DFT (PBEsol) gives Pb2TiSnO6 (I4mm) (-0.5% biaxial strain in the (001) plane) a volume of 12.9 Å³/atom.

MACE-MPA-0 (machine-learned potential) gives ordered TiTa₀.₅Nb₀.₅Co₄ (#160) (uniaxial [112̄0] strain of +3%) a volume of 12.7 Å³/atom.

When SiO2 (P3221) is measured, the volume is 12.55 Å³/atom (diffraction). PET-MAD-S 1.6+D3(BJ) (machine-learned potential) gives SiO₂ (silica) (#140) a volume of 12.3 Å³/atom.

DFT (PBEsol) gives ordered PtPdSi₀.₅Ge₁.₅ (#6) a volume of 15.7 Å³/atom.

optB88-vdW gives LiAuO (Fddd) (-2.25% uniaxial strain along [100]) (remark: doubtful: it relaxed to a cell whose proportions differ from the given one's by over 8%) a volume of 13.0 Å³/atom.

DFT (PBEsol) predicts that ordered Mg₀.₈Zn₀.₂O (#87) (-2% biaxial strain parallel to (001)) has a volume of 9.2 Å³/atom.

PET-OMAD-S (machine-learned potential) predicts that Ga₅AlAs₆ (#156) (uniaxial [11̄00] strain of +1.6%) has a volume of 22.9 Å³/atom.

PET-MAD-S 1.6 (machine-learned potential) predicts that PdPtGeSi (Pm) has a volume of 15.6 Å³/atom.

PBE+rVV10L gives 2H-tungsten ditelluride (-4.5% biaxial strain parallel to (0001)) a volume of 23.8 Å³/atom.

PET-MAD-S 1.6 (machine-learned potential) gives Al₂B₂N₃P (#8) a volume of 9.8 Å³/atom.

EAM (force field) gives PtAuCuAl (#47) (9 GPa) (remark: doubtful: it relaxed to a cell whose proportions differ from the given one's by over 8%) a volume of 14.0 Å³/atom.

DFT (PBE) gives BaHfCCl (#160) a volume of 20.9 Å³/atom.

Measurements on unstrained ZnO (P63mc) find a volume of 11.90 Å³/atom (293 K, diffraction). rigid-ion Morse (force field) predicts that B1 zinc oxide (-1% biaxial strain parallel to (110)) has a volume of 8.9 Å³/atom.

DFT (r2SCAN) gives ordered Hf₀.₂₅Ti₀.₇₅N (#166) (uniaxial [0001] strain of +1%) a volume of 10.1 Å³/atom.

DFT (LDA) predicts that ScLuAl2O6 (I-42m) has a volume of 9.3 Å³/atom.

DFT (PBE) predicts that GeSb₂Te₄ (GST124) (#166) (+1.5% biaxial strain parallel to (101̄0)) has a volume of 31.3 Å³/atom.

PET-OMAD-S (machine-learned potential) gives YAl₃O₆ (#12) (-3.6% biaxial strain parallel to (001)) a volume of 10.9 Å³/atom.

DFT (r2SCAN) predicts that ordered Ta₀.₅Nb₀.₅Ru₃ (#123) (uniaxial [100] strain of +0.75%) has a volume of 14.6 Å³/atom.

In experiments on Ni3Fe (Pm-3m), the volume is 11.14 Å³/atom (diffraction). SevenNet-l3i5 (machine-learned potential) gives Ni₃Fe (#59) a volume of 10.9 Å³/atom.

DFT (PBEsol) predicts that PbAl₂TiO₆ (#121) (10 GPa) has a volume of 9.6 Å³/atom.

PET-OMat-S (machine-learned potential) predicts that ordered In₀.₅Ga₀.₂₅Al₀.₂₅P₀.₅As₀.₅ (#8) has a volume of 25.0 Å³/atom.

DFT (r2SCAN) gives Pt₃Hg (#221) (-0.8% biaxial strain parallel to (111)) a volume of 16.4 Å³/atom.

DFT (PBEsol) gives D022 titanium trialuminide a volume of 15.6 Å³/atom.

When unstrained Cu3Sn (Cmcm) is measured, the volume is 14.29 Å³/atom (293 K, diffraction). DFT (LDA) gives Cu₃Sn (#194) (-2% biaxial strain parallel to (0001)) a volume of 13.1 Å³/atom.